compound; space group; system; lab value; method; remark; result
GeSb2S2Te2; No. 160; -; -; rev-vdW-DF2; doubtful: the gap is so narrow that the bands may be inverted; directionally averaged hole effective mass (harmonic mean) 0.087 m0
RuMoN2 (100); No. 58; thickness t = 9.9 Å; -; GGA-PBE; -; "nearest-neighbor distance averaged over all atoms 2.018 angstrom; film thickness (nucleus to nucleus) 8.900 angstrom; shortest interatomic distance 1.978 angstrom"
In2CO (11-20); No. 160; thickness t = 3.7 Å; -; GGA-PBE; -; VBM depth below vacuum 5.0 eV
Sb2POCl; No. 129; -; -; SevenNet-0 (machine-learned potential); without LO-TO splitting; top zone-centre optical mode 455 cm-1
Ba2SrSi6; P-3m1; -; -; GGA-PBEsol; -; B0 59 GPa
AlB2N3 (010); No. 9; thickness t = 8.0 Å; -; GGA-PBEsol; -; surface energy 2.3 J/m²
Au5Pd5La2; No. 164; Zr_La defect, sublattice concentration 1/6; -; GGA-PBE; -; "a 5.467 angstrom; c-axis length 9.232 angstrom; mean dopant-site bond length (CN = 19) 3.478 angstrom; change in cell volume per atom -1.333 %"
rutile osmium dioxide; -; N_O defect, sublattice concentration 1/16; -; GGA-PBEsol; -; substitutional energy 1.9 eV
Co3RhSi4; No. 146; Ir_Rh defect, +1.6% (0001) biaxial strain ({111} of the parent cubic lattice), 1 out of 4 replaced; -; GGA-PBE; -; calculated energy gap between occupied and unoccupied states 0.000 eV
Mg2SrN2; No. 164; Sb_Mg defect, with 12.5% antimony; -; GGA-PBE; doubtful; "total spin magnetic moment of the cell 0.111 μ_B; maximum local spin moment 0.017 μ_B"
Cd2HgZn2SeS4; Cm; -; -; PET-OMAD-S (machine-learned potential); -; "Hill shear modulus 21.47 GPa; E_VRH 57.84 GPa; Γ-point frequency of the computational cell's topmost phonon branch 311.6 cm-1; excess enthalpy over a mechanical mixture of Cm Cd2HgZn2S5 and Cm Cd2HgZn2Se5 5.263 meV/atom"
PbBrI; No. 160; isolated sheet, N = 3 layers; -; rev-vdW-DF2; -; cleavage energy 0.2 J/m²
MoCrS2Se2; P3m1; neutral Se vacancy (next to 3 Cr), 24-atom cell, from the pure elements; -; PET-OMat-S (machine-learned potential); doubtful: it includes the strain energy of another functional's geometry; defect formation enthalpy ΔHf 1.6 eV
CdZnS2; No. 115; -; -; B3LYP; doubtful: it includes the strain energy of another functional's geometry; excess enthalpy over a mechanical mixture of F-43m CdS and F-43m ZnS 18.03 meV/atom
antifluorite magnesium stannide; No. 225; Sn_Mg^{0} defect, 24-site supercell, μ_Sn at the Sn-rich limit; -; SCAN; doubtful; defect formation enthalpy ΔHf 0.6 eV
orthorhombic NaTaO3; Pnma; -; formation enthalpy = -1378 kJ/mol (orthorhombic perovskite, powder, 298 K, oxide melt solution calorimetry with thermochemical cycle); GGA-PBEsol; -; E_form -2.7 eV atom⁻¹
VCr2As2I2 (001); No. 12; thickness t = 18.4 Å; -; GGA-PBEsol; -; "density of electronic states g(E) within roughly 0.2 eV on either side of the Fermi level 0.438 states/eV per atom; electron spin polarization in an energy window around EF 50.98 %; maximum local spin moment 2.949 μ_B"
PtPBr; P3m1; sheet, 1 layer; -; LDA; doubtful; CBM depth below vacuum 4.6 eV
Sb4SeTe5; No. 12; isolated sheet, N = 2 layers; -; HSE06@PBE; -; calculated E_gap 0.5 eV
Fe; Fm-3m; -; -; r2SCAN+rVV10; doubtful; density of electronic states g(E) within roughly 0.4 eV on either side of the Fermi level 1.553 states/eV per atom
CuSe; P63/mmc; (10-10) surface, 10.1 Å film; -; LDA; -; work function φ 5.7 eV
AgAl3; No. 221; -; -; GGA-PBEsol; -; V/N 16 Å³/atom
β-tungsten diphosphide (010); -; thickness t = 5.6 Å; -; GGA-PBEsol; -; surface energy 1.7 J/m²
ZrHfC2 (10-10); No. 166; thickness t = 4.7 Å; -; PET-OMat-S (machine-learned potential); -; surface energy 3.6 J/m²